Simulation summary

| Compound | Space group | Case | Theory | Remark | Result | measured |
|---|---|---|---|---|---|---|
| ZrSrO3 | P4mm | at p = 3 GPa | rigid-ion Morse (force field) | doubtful | atomic volume 14.2 Å³ per atom | ZrSrO3 (Pnma) at ambient pressure: volume 13.79 Å³/atom (diffraction) |
| NbBiSr2O6 | Pmm2 | - | r²SCAN+rVV10 | - | atomic volume 16.5 Å³ per atom | - |
| cubic perovskite HfPbO3 | - | at p = 16 GPa | PW91 | - | theoretical smallest direct gap 2.502 eV | HfPbO3 (perovskite, Pbam) at ambient pressure: band gap 3.4 eV (optical measurement) |
| Ta3SeI7 | P6_3mc | - | PBE+D3(BJ) | - | atomic volume 30.0 Å³ per atom | - |
| ordered Sn0.5Ge0.25Si0.25 | P-4m2 | biaxially strained by -1% in the (001) plane | GFN1-xTB (tight binding) | - | atomic volume 27.7 Å³ per atom | - |
| Na2CO3 | C2/m | - | PBEsol | without LO-TO splitting | highest phonon wavenumber at q = 0 (without LO–TO splitting) 1439 1/cm | Na2CO3 (C2/m): highest zone-centre phonon 1425 cm⁻¹ (film, 80 K, infrared absorption) |
| Sn6CuAu2In3 | P-3m1 | - | PET-OMat-S (machine-learned potential) | - | formation energy -0.03 eV atom⁻¹ | - |
| BiSH | P4/nmm | - | revPBE | - | atomic volume 17.4 Å³ per atom | - |
| BiSnSbTe4 | - | atomically thin sheet, in-plane uniaxial ε = +1%, ⊥ shortest lattice translation | PBE | - | me* 0.11 m₀ | - |
| IrNi3Ge2Si2 | Pm | - | RPBE | - | electronic density of states near the Fermi level (within about 0.2 eV) 0.282 states/eV per atom | - |
| Sc2GaAlO6 | Cm | - | MACE-MPA-0 (machine-learned potential) | - | formation energy -3.15 eV atom⁻¹ | - |
| ordered Sn0.25Si0.75O2 | Immm | biaxially strained by -3% in the (001) plane | PBE | - | theoretical smallest direct gap 4.007 eV | - |
| Co3NiAl2 | Amm2 | - | PBEsol | - | atomic volume 11.2 Å³ per atom | - |
| Ni3PtGeSi3 | Pm | [100] axis strained uniaxially by +3% | r2SCAN | - | electronic density of states near the Fermi level (within about 0.2 eV) 0.273 states/eV per atom | - |
| thortveitite-type In2Ge2O7 | C2/m | +1% uniaxial strain along [001] | PBEsol | doubtful | min. optical phonon freq. at Γ (imag. as negative) -64.90 1/cm | - |
| Al3AsSb2 | Imm2 | biaxially strained by +0.8% in the (001) plane | PET-OMat-S (machine-learned potential) | without LO-TO splitting | highest phonon wavenumber at q = 0 (without LO–TO splitting) 329 1/cm | - |